Computed values

Within MACE-MPA-0 (machine-learned potential), rhombohedral Ti3Co4Zn (space group R-3m, No. 166) is found to have a volume per atom of 12.8 Å^3/atom. Within PET-OMat-S+D3(BJ) (machine-learned potential), B1 CaTe (under 1.5 GPa) is found to have an enthalpy relative to the NiAs-type phase of -47.57 meV/atom. Within r²SCAN, tetragonal LaRuCuB2 (space group I-4m2, No. 119) is found to have a product of resistivity and electron mean free path along the c direction of 10.55 10⁻¹⁶ Ω m². Within GGA-PBEsol, monoclinic K2SrMg2S4 (space group C2/m, No. 12) is found to have a mh* (harmonic average over directions) of 1.019 m0, a Voigt–Reuss–Hill shear modulus of 12.29 GPa, an E_VRH of 31.63 GPa, a νH of 0.287 and a polycrystalline longitudinal elastic wave velocity vl of 4.138 km/s. tetragonal VPt (space group P4/mmm, No. 123) was studied in TM, where its volume per atom equals 13.9 Å^3/atom. Experiment gives it a volume of 14.08 Å³/atom (diffraction). Within LDA, In2Ga2N3As (space group Pm) is found to have a density of states within about 0.4 eV of the Fermi energy of 0.123 states/eV per atom. rhombohedral ZnAl4Sb4S (space group R3m, No. 160) (strained +1.12% in shear between [0001] and [1-100]) was studied in HSE, where its average nearest-neighbor distance equals 2.560 angstrom, its shortest center-to-vertex distance in the Zn coordination polyhedron equals 2.582 angstrom and its maximum first-shell bond length around zinc equals 2.607 angstrom. monoclinic In4BAs2PSb2 (space group Cm, No. 8) (biaxially strained by -1.6% in the (001) plane) was studied in HSE12s+SOC, where its computed smallest direct gap equals 0.393 eV, its energy relative to the unstrained structure equals 4.990 meV/atom and its average in-plane stress (σxx + σyy)/2 (tensile > 0) equals -1.915 GPa. Within HISS, Cd2Hg3SSeTe3 (space group Cm) is found to have a computed energy band gap of 0.59 eV. Within RPA@r2SCAN, AlCu3 (space group P4/mmm) is found to have a formation energy per atom of -0.17 eV per atom. In the lab, AlCu3 (phase not stated) shows a formation enthalpy of -16.8 kcal/mol (298 K). Within r2SCAN+SOC, tetragonal Pb4CaTe5 (space group I4/mmm, No. 139) is found to have a volume per atom of 34.4 Å^3/atom. MgH4O2Cl2 (space group C2/m) was studied in GGA-PBEsol, where its minimum optical phonon frequency ω_min at the Γ point (imaginary modes negative) equals 46.85 cm⁻¹, its mean electronic dielectric constant ε∞ equals 2.607 and its mean long-wavelength refractive index equals 1.615. Within GGA-PBEsol, hexagonal Ca2PtAuP2 (space group P-6m2, No. 187) (+4.5% biaxial strain parallel to (001), zero out-of-plane strain) is found to have a minimum optical phonon frequency ω_min at the Γ point (imaginary modes negative) of 40.11 cm⁻¹. Within r²SCAN, Heusler FeCo2Ga (+2.4% biaxial strain parallel to (001), zero out-of-plane strain) is found to have a magnetization M of 1.33 Bohr magnetons per atom. When unstrained FeCo2Ga (Fm-3m) is measured, the saturation moment per atom is 1.292 μB. RbK4AuSb2 (space group R-3m) was studied in r²SCAN, where its computed smallest direct gap equals 1.536 eV. Within r²SCAN, tetragonal HgBe4S5 (space group I-4m2, No. 119) (uniaxially strained by -3% along [110]) is found to have an energy relative to the unstrained structure of 4.308 meV/atom and a σ (uniaxial, tension positive) of -2.740 GPa. Within MACE-MPA-0+D3(BJ) (machine-learned potential), Y3Sc2InN6 (space group C2/m) (+3.6% uniaxial strain along [010], other dimensions held) is found to have an energy relative to the unstrained structure of 16.26 meV/atom and a σ (uniaxial, tension positive) of 10.01 GPa. tetragonal ordered ScZr0.5Ti0.5Ag4 (space group I4/mmm, No. 139) was studied in AM05, where its density of states within about 0.4 eV of the Fermi energy equals 0.511 states/eV per atom, its spin polarization near the Fermi level equals 10.12 % and its maximum site-projected spin moment equals 0.688 Bohr magnetons. trigonal HfPtSe3Te (space group P3m1, No. 156) was studied in vdW-DF2, where its volume per atom equals 28.4 Å^3/atom. Within PET-OMAD-S (machine-learned potential), tetragonal Cu2HgTiTe4 (space group I-42m, No. 121) is found to have a volume per atom of 28.3 Å^3/atom. trigonal Ta4W2Mo3 (space group P-3m1, No. 164) was studied in HSE, where its density of states within about 0.2 eV of the Fermi energy equals 0.552 states/eV per atom. Within r²SCAN, B2 IrAl (space group Pm-3m, No. 221) (biaxially strained by +2.25% in the (110) plane) is found to have a crystallographic density Dx of 13.22 g cm⁻³, an average nearest-neighbor distance of 2.582 angstrom, a shortest center-to-vertex distance in the Al coordination polyhedron of 2.582 angstrom, a maximum first-shell bond length around aluminum of 2.650 angstrom and an out-of-plane strain ε⊥ for the (110) orientation of -1.750 %. In experiments on unstrained IrAl (Pm-3m), the density is 13.709 g/cm³ (X-ray). Within r²SCAN, cubic SiC2N4 (space group Pn-3m, No. 224) is found to have a formation energy per atom of -0.24 eV per atom. zircon-type HfSiO4 was studied in HSE, where its computed energy band gap equals 7.16 eV. In the lab, HfSiO4 (amorphous) shows a band gap of 6.0 eV.